First-principles data

crystal, symmetry, case, method, atomic volume [Å³/atom], observed
MnCoSi, "Pnma, no. 62", -, MACE-MPA-0 (machine-learned potential), 12, volume = 12.34 Å³/atom (diffraction)
TiO₂, "P6₂22, no. 180", (10-10) in-plane biaxial strain of +1%, optB88-vdW, 20, unstrained TiO2 (P42/mnm): volume = 10.41 Å³/atom (diffraction)
Pt₂AgZn, "Pmmm, no. 47", (100) in-plane biaxial strain of +2%, optB88-vdW, 16, -
Cu₂ZnSnS₄, "I-4, no. 82", -, PET-MAD-S 1.6 (machine-learned potential), 20, "volume = 20.02 Å³/atom (293 K, diffraction)"
Sn2GeSi, P-4m2, at 3 GPa, GFN1-xTB (tight binding), 27, -
CaSnMoO₆, "P312, no. 149", -, GGA-PBEsol, 13, -
TaW₃Ag, "Cm, no. 8", -1% uniaxial strain parallel to [001], r²SCAN, 16, -
Cs₂AgSbI₆, "P4/mmm, no. 123", (100) in-plane biaxial strain of +3.6%, LAK, 49, -